Calculated properties

compound & space group & system & functional & remark & result & expt. \\
\hline
Y2Rh3Al9 & Cmcm & - & r²SCAN & - & net moment 0.00 μB per atom & - \\
chalcopyrite copper aluminum diselenide & I-42d & - & HSE & - & calculated least direct gap 2.28 eV & band gap 2.7 eV (chalcopyrite, 298 K) \\
ThCo2H6 & P6/mmm & (20-21) surface & r²SCAN & - & surface energy 1.25 J/m² & - \\
L12 FeNi3 (111) surface & Pm-3m & - & PET-MAD, on structures that it relaxed and DFT didn't & on (111), next to Fe and Ni & energy of H2's fragments side by side by a learned potential, which relaxed the structures -1.44 eV & - \\
Tl2SnSb2S6 & P-3 & - & HSE06 with spin-orbit coupling & - & excess of the least direct gap over the band gap by HSE06 with spin-orbit coupling 0.16 eV; narrowing of HSE06's band gap by spin-orbit coupling 0.03 eV & - \\
HfV2H4 & I4_1/a & - & r²SCAN & - & net moment 0.00 μB per atom & - \\
LaRhGe & P2_1/c & - & r²SCAN & - & net moment 0.00 μB per atom & - \\
Pr2Mn2Co15 & R-3m & - & r²SCAN & - & density 8.37 g/cm³; energy above competing phases 23 meV/atom; states at Fermi level 0.59 per eV per atom & - \\
Ti6AuSb & Pm-3 & - & r²SCAN & - & calculated band gap 0.00 eV & - \\
Ca2Pd3Cu & R-3m & - & r²SCAN & - & energy of formation -0.63 eV per atom & - \\
ordered Ga0.5Al0.5Sb & P-4m2 & - & r2SCAN+rVV10 & - & energy of formation -0.22 eV per atom & - \\
rock-salt lutetium monotelluride & Fm-3m & - & r²SCAN & - & volume 27.3 Å³ per atom & volume 26.48 Å³/atom (diffraction) \\
V3Ru4Si (01-15) surface & R-3m & - & r²SCAN & - & surface energy 2.60 J/m² & - \\
B2 PdAl & - & - & r²SCAN & - & shear modulus 60 GPa; Young's modulus 161 GPa & - \\
kurgantaite SrCaB5O9Cl·H2O & - & - & HSE & - & calculated band gap 7.15 eV & - \\
ThAu2Cd (110) surface & Fm-3m & - & r²SCAN & - & work function 3.68 eV & - \\